Computed values

Crystal  Space group  Theory  Volume [A^3/atom]  experimental value
VO(OH)2  Imm2  r2SCAN+rVV10  8  -
DyLuS3  R32  r²SCAN  25  -
KSbS2  C2/c  GGA-PBE  31  -
Au4Al  Im-3m  r²SCAN  20  Au4Al (P213): volume 16.59 Å³/atom (diffraction)